DFT results

When a sheet of PtSe2 (on the lattice of HfSe2) is calculated with DFT (PBE), the lowest zone-center optical phonon frequency (negative if imaginary) is 169.1 cm^-1. We ran DFT (PBE) on TiDySi (P4/nmm, tetragonal) and found that its mean density of states in a window of roughly ±0.2 eV centred on EF is 2.774 states/eV per atom, its spin polarization near the Fermi level is -60.43 % and its largest local magnetic moment (spin contribution) is 4.777 μB. When it is measured, the ordered moment is 9.4 μB (for Dy, give or take 0.3, at 2 K, by neutron diffraction, on a powder). We ran CHGNet 0.3.0+D3(BJ) (machine-learned potential) on Al4InScN6 (Cm, monoclinic) ((001) plane strained biaxially by +3%) and found that its strain-induced change in total energy is 14.92 meV per atom and its mean biaxial stress (tension positive) is 6.089 GPa. When Co5Pt2SiGe3 (P-6m2) (at 6 GPa) is calculated with SevenNet-l3i5 (machine-learned potential), the mean atomic volume is 13.4 Å³/atom.